Calculated properties

Q: What does GGA-PBEsol give for MgCu2WN4 [I-42m, No. 121] (uniaxial strain ε = +3% along [100])?
A: The volume is 11.9 Å³/atom.

Task: estimate the OFR2 result for scandium disilicide [Cmcm, No. 63].
Answer: volume 16.7 Å³/atom
In experiments on ScSi2 (P6/mmm), the volume is 15.02 Å³/atom (diffraction).

Q: What does PET-OMat-S (machine-learned potential) give for Rb2K2ZnP2 [R-3m, No. 166]?
A: The volume is 37.2 Å³/atom.

Task: estimate the GGA-PBEsol result for ZrGeSi2O8 [P3, No. 143].
Answer: volume 18.8 Å³/atom

Task: estimate the r²SCAN result for Au2CdSiSe3Te [Cm, No. 8] (under 0.5 GPa pressure).
Answer: volume 26.0 Å³/atom

Q: What does PET-OMat-S+D3(BJ) (machine-learned potential) give for paraguanajuatite (dibismuth triselenide) (uniaxial strain ε = +1% along [11-20])?
A: The volume is 28.4 Å³/atom.
When unstrained Bi2Se3 (R-3m) is measured, the volume is 28.38 Å³/atom (diffraction).

Q: What does PET-MAD-S 1.6 (machine-learned potential) give for K2Li2SrP2 [R-3m, No. 166] (-2% (0001) biaxial strain)?
A: The volume is 30.7 Å³/atom.

Q: What does MS1 give for CoPt3Al12 [P4/mmm] (-2.25% biaxial strain in the (001) plane)?
A: The volume is 14.1 Å³/atom.

Task: estimate the r²SCAN result for AgCuCl6 [R-3, No. 148] (under 1.5 GPa pressure).
Answer: volume 21.2 Å³/atom

Task: estimate the HSE result for KFeAlH6 [P312, No. 149].
Answer: volume 10.5 Å³/atom

Q: What does r²SCAN give for V7Cr6 [R-3m] (+4.5% biaxial strain in the (0001) plane)?
A: The volume is 13.2 Å³/atom.

Q: What does HSE give for double perovskite NaLa2TaO6 (-0.5% (001) biaxial strain)?
A: The volume is 13.8 Å³/atom.

Q: What does GFN1-xTB (tight binding) give for 4H-GeC [P63mc] (-1.5% uniaxial strain along [0001])?
A: The volume is 12.3 Å³/atom.

Task: estimate the MACE-MPA-0 (machine-learned potential) result for HfPd2Te3Se3 [P3m1, No. 156].
Answer: volume 25.9 Å³/atom

Task: estimate the MACE-MPA-0 (machine-learned potential) result for TaNbC2 [P-3m1, No. 164] (under 16 GPa pressure).
Answer: volume 12.6 Å³/atom

Task: estimate the r2SCAN+rVV10 result for Pd3Ni3Ag2AuSn6 [R3].
Answer: volume 17.8 Å³/atom

Q: What does PET-OMAD-S (machine-learned potential) give for Hf3Si3N8 [R3] (+3% biaxial strain in the (0001) plane)?
A: The volume is 12.1 Å³/atom.

Task: estimate the HSE result for Li3MgO [Pm-3m, No. 221].
Answer: volume 13.8 Å³/atom

Q: What does rVV10 give for tetragonal CHN (under 0.5 GPa pressure)?
A: The volume is 11.8 Å³/atom.

Q: What does PET-OMat-S (machine-learned potential) give for Au5In [P4/mmm, No. 123]?
A: The volume is 19.0 Å³/atom.

Q: What does r²SCAN give for Hg5S2SeTe2 [C2/m, No. 12]?
A: The volume is 24.8 Å³/atom.

Q: What does SevenNet-l3i5 (machine-learned potential) give for HfTi2O6 [C2/m]?
A: The volume is 11.6 Å³/atom.

Q: What does HSE give for Cs2TlI3 [Immm, No. 71]?
A: The volume is 54.5 Å³/atom.

Task: estimate the HSE result for MgY2 [I4/mmm, No. 139] (+1.5% (100) biaxial strain).
Answer: volume 30.4 Å³/atom

Q: What does HSE06+D3 give for xenon [Fm-3m, No. 225]?
A: The volume is 72.4 Å³/atom.

Task: estimate the r²SCAN result for PtAg3Cu4 [Pmm2, No. 25] (+1.5% (010) biaxial strain).
Answer: volume 14.3 Å³/atom

Q: What does DFT-LDA give for HfPtCuIn [F-43m, No. 216]?
A: The volume is 16.2 Å³/atom.

Q: What does EAM (force field) give for Ti5W [P6/mmm, No. 191]?
A: The volume is 17.8 Å³/atom.

Task: estimate the AM05 result for Rb3TaTe4 [I-43m, No. 217].
Answer: volume 43.3 Å³/atom

Task: estimate the r²SCAN result for La4Ir3Si [Pmm2, No. 25] (under 3 GPa pressure).
Answer: volume 23.8 Å³/atom

Q: What does MACE-MPA-0 (machine-learned potential) give for Sc4FeCu3 [Pmmm, No. 47]?
A: The volume is 16.8 Å³/atom.

Q: What does r²SCAN give for Pb3Sn2BeTe6 [C2/m]?
A: The volume is 32.1 Å³/atom.